HSE06 run on Th2N2S (P-3m1), Br dopant on a S site, 1 out of 6 finished: theoretical widest gap near the Fermi level = 2.166 eV, theoretical gap between filled and empty levels = 0.000 eV
r2SCAN+rVV10 run on Ta-Mn-Fe-Sn compound TaMnFeSn (F-43m) finished: energy of formation = 0.02 eV per atom
r2SCAN+D3(BJ) run on CsNaPH (P3m1), (11-20) surface, 10.2 Å film finished: surface energy = 0.43 J/m²
HISS run on Mg-Ga compound Mg3Ga (P-6m2), (11-20) surface, t_film = 6.4 Å finished: theoretical band gap = 0.00 eV
HSE06 run on Zr3CAs (Cmcm), Si dopant on an As site, 1 out of 6 finished: density of states within about 0.4 eV of the Fermi level = 0.350 states/eV per atom
MS-B86bl run on iron aluminum gallium boride (Fe6AlGaB) (P-6) finished: density of states within about 0.4 eV of the Fermi level = 0.591 states/eV per atom, spin polarisation near the Fermi level = -41.10 %, largest spin moment on one atom = 2.425 μB
r2SCAN run on KNaCu2S2 (Imm2) finished: mean electron mass = 0.19 electron masses
r2SCAN+D4 run on rubidium lithium cadmium fluoride (Rb2LiCdF6) (Fm-3m), K dopant on a Li site, 1 out of 4 finished: substitution energy = 1.54 eV
PBEsol run on Ba2Fe2OSe2F2 (I4/mmm) finished: lattice constant a = 4.109 Å, lattice constant c = 19.50 Å, density = 6.033 g/cm³, mean distance to the nearest neighbour = 2.432 Å, shortest distance between two atoms = 2.055 Å [measured: a = 4.195, c = 19.522 Å (293 K, X-ray diffraction)]
HSE06 run on PdNiGe (P4/nmm) finished: density of states within about 0.4 eV of the Fermi level = 0.131 states/eV per atom
HSE12 run on Hf-Cu-Ga compound Hf3Cu6Ga5 (C2/m), neutral vacancy on the Hf sublattice (12-fold site), supercell size: 28 atoms finished: density of states within about 0.4 eV of the Fermi level = 0.311 states/eV per atom
PBEsol run on W-Ru-Co compound W2Ru5Co (Amm2), neutral vacancy on the Co sublattice, supercell size: 32 atoms finished: density of states within about 0.4 eV of the Fermi level = 0.905 states/eV per atom
PBEsol run on Pt-Ni compound PtNi3 (R-3m), (10-10) surface, t_film = 4.5 Å finished: net moment = 0.64 μB per atom
SevenNet-l3i5+D3(BJ) (machine-learned potential) run on BaCaZnTe3 (Cmcm), neutral Ba vacancy, 36-atom cell, from the pure elements finished: defect formation energy = 4.52 eV
HSE06 run on tantalum niobium oxide (Ta2NbO6) (P42/mnm), (101) surface, t_film = 8.6 Å finished: theoretical smallest direct gap = 0.706 eV
r2SCAN run on tin germanide (SnGe) (P63mc), (10-10) surface, 11.2 Å slab, dangling bonds saturated with H finished: electron affinity = 3.82 eV
HSE06 run on calcium strontium iron oxide (Ca2SrFeO6) (I4/m) (remark: doubtful: the run may have ended in a false, metastable or unconverged electronic or spin state) finished: largest spin moment on one atom = 2.928 μB
HSE06 run on cobalt aluminum sulfide (CoAl2S4) (I41/amd) (remark: not the ground state) finished: theoretical widest gap near the Fermi level = 2.303 eV, theoretical gap between filled and empty levels = 2.303 eV, largest spin moment on one atom = 2.591 μB
HSE06 run on cesium iron fluoride (CsFeF4) (P4/nmm) (remark: not the ground state) finished: theoretical widest gap near the Fermi level = 3.595 eV, theoretical gap between filled and empty levels = 3.595 eV, largest spin moment on one atom = 4.050 μB
PBEsol run on TiNb5Mo6 (Immm) finished: energy of formation = -0.12 eV per atom
HSE06 run on Mg-La-Al compound MgLa2Al (P4/mmm), (110) surface, t_film = 5.3 Å (remark: doubtful: it includes the strain energy of another functional's geometry) finished: surface energy = 0.87 J/m²
HSE06 run on CoSBr (C2/m), atomically thin sheet, 2-layer finished: electron affinity = 4.49 eV
HSE06 run on tungsten molybdenum germanide (WMo2Ge6) (Immm), (010) surface, t_film = 12.3 Å finished: work function = 4.48 eV
GAM run on vanadium gallium carbide (V6Ga2C), thin (101)-oriented layer, slab thickness of about 9 Å, surface indexed in the ordered cell finished: theoretical band gap = 0.00 eV